Simulation summary

| Compound | Symmetry | System | Theory | Remark | V/N [Å³ per atom] | experiment |
|---|---|---|---|---|---|---|
| rhombohedral Ni1 Si4 Ta1 | R3̄m | - | r2SCAN+rVV10 | - | 15 | - |
| tetragonal Ga1 Pt2 Sb1 Zr2 | I4̄2d | +0.8% uniaxial deformation along [110] | r2SCAN | - | 21 | - |
| monoclinic Mg8 Ni1 Rh3 | C2/m | - | r2SCAN | - | 17 | - |
| arsenopyrite-type FeSbS | - | - | LDA | - | 16 | volume 16.59 Å³/atom (diffraction) |
| trigonal Al1 As1 Ga2 Sb2 | P3m1 | - | TM | doubtful: the cell isn't fully relaxed | 27 | - |
| tetragonal La1 Li1 Mg1 Pd2 | I4̄m2 | - | vdW-DF-cx | - | 20 | - |
| tetragonal Ag1 Cu1 Zr2 | P4mm | - | MS-PBEl | - | 19 | - |
| rhombohedral Cd3 Hg2 Te7 Zn2 | R3m | - | PET-OMat-S (machine-learned potential) | - | 35 | - |
| In4GeP2S | I-42m | - | PBEsol | - | 26 | - |
| monoclinic Mo2 Nb1 Ta1 | C2/m | - | HSE06 | - | 17 | - |
| rhombohedral Ge3 Sn2 | R3m | - | r2SCAN | - | 28 | - |
| LaIrSiO | P4/nmm | - | OFR2 | - | 16 | - |
| TaTiMoRh | P4mm | - | r2SCAN | - | 16 | - |
| CdHg6Te7 | R3m | - | BEEF-vdW | - | 38 | - |
| monoclinic Hg4 Se3 Te1 | Cm | - | r2SCAN | - | 31 | - |
| trigonal Al1 C1 N1 Si1 | P3m1 | +1.5% (112̄0) biaxial strain | vdW-DF3-opt1 | - | 11 | - |
| rhombohedral S1 Si1 Te1 | R3̄m | - | r2SCAN+D3(BJ) | - | 23 | - |
| tetragonal Co1 Pd2 Ru1 Si2 | P4̄m2 | - | r2SCAN | - | 14 | - |
| monoclinic Ac1 Rb2 Te4 Y1 | P2/m | - | PBEsol | - | 39 | - |
| tetragonal S1 Sr2 Te1 | P4/nmm | - | r2SCAN | - | 37 | - |
| rhombohedral In1 N2 Sc1 | R3̄m | +0.75% (0001) biaxial strain | PBEsol | - | 12 | - |
| cubic Be1 Cd3 Se4 | P4̄3m | - | PBEsol | - | 25 | - |
| monoclinic Ag1 Ca1 S3 Y1 | C2/m | - | r2SCAN | - | 22 | - |
| trigonal B1 Ga1 P2 | P3m1 | - | PET-OMAD-S+D3(BJ) (machine-learned potential) | - | 15 | - |